Simulation summary

Compound	Space group	System	measured	Theory	Remark	Theoretical band-gap energy [eV]
tetragonal SiS2	I-42d	-	-	HSE06@PBE	-	4.00
MgHgS₂	P4̄m2, no. 115	+2% biaxial strain in (001), no Poisson relaxation	-	GW (G0W0@PBE)	-	1.85
TaWAl₄	P4/mmm, no. 123	-	-	RPBE	-	0.00
zinc telluride (ZnTe)	-	-	band gap 2.25 eV (sphalerite, at Γ)	HSEsol	-	2.15
wurtzite MgSe	P63mc	+1% biaxial strain in the (0001) plane	unstrained MgSe (zincblende, F-43m): band gap 4.0 eV	GGA-PBEsol	-	2.40
rutile MgF2	P42/mnm	-2% uniaxial strain along [001]	unstrained MgF2 (P42/mnm): optical gap 11.8 eV (single crystal)	PBEsol+D3	-	6.79
KBa	Pm3̄m, no. 221	-	-	DFT-LDA	-	0.00
RbO3Cl	R3m	-	-	WC	-	4.61
Cu3VSe4	P-43m	-	-	GGA-PBEsol	-	0.82
anatase titania	I4₁/amd, no. 141	under an applied pressure of 5 GPa	TiO2 (anatase, I41/amd) at ambient pressure: band gap 3.2 eV (bulk)	GW (G0W0@PBE)	-	3.56
Al	Fm-3m	+1% uniaxial strain along [110]	unstrained Al (Fm-3m): band gap 0 eV (a metal, no gap)	r²SCAN	-	0.00
CdCSe₃	R3̄c, no. 167	-	-	PBE0@PBE	-	1.68
MAX-phase Ti₂CGe	-	-	band gap 0 eV (a metal, no gap)	GGA-PBE	-	0.00
perovskite potassium magnesium trifluoride	Pm3̄m, no. 221	under an applied pressure of 3 GPa	-	GW (G0W0@PBE)	-	11.75
α-zirconium	-	under uniaxial strain of +2.4% in the [112̄0] direction	unstrained Zr (P63/mmc): band gap 0 eV (a metal, no gap)	r²SCAN	-	0.00
HgCdS₂	R3m, no. 160	-	-	HSE06@PBE	-	1.08
aluminum nitride (AlN)	-	(0001)-plane biaxial strain: +2%	unstrained AlN (P63mc): band gap 6.28 eV	GW (G0W0@PBE)	-	5.36
Nb₂CAs MAX phase	P6₃/mmc, no. 194	-	band gap 0 eV (a metal, no gap)	BLYP	-	0.00
cadmium telluride (CdTe)	-	under uniaxial strain of -3% in the [111] direction	unstrained CdTe (F-43m): band gap 1.45 eV (bulk)	PBE0	-	2.04
zinc blende mercuric selenide	-	under an applied pressure of 8 GPa	HgSe (F-43m) at ambient pressure: band gap 0.0 eV (zero-gap material)	PBE0	doubtful: the k-mesh, or the interpolation on it, may be too coarse	0.56
wurtzite boron phosphide	-	(112̄0)-plane biaxial strain: -3.6%	unstrained BP (F-43m): band gap 2.0 eV (300 K)	HSE	doubtful: the step to a band edge, which was taken from another method's bands, may not hold here	0.81
rock salt lanthanum monosulfide	-	(001)-plane biaxial strain: +1%	unstrained LaS (Fm-3m): band gap 0 eV (a metal, no gap)	PBE+D3(BJ)	-	0.00
Ga₂AlN₃	P3m1, no. 156	(0001)-plane biaxial strain: +2%	Ga2AlN3 (alloy, P63mc): band gap 4.09 eV (film, photoluminescence peak)	PBE0@PBE	-	4.01
trigonal yttrium oxyfluoride	-	-	band gap 7.2 eV (powder)	MS2	-	5.34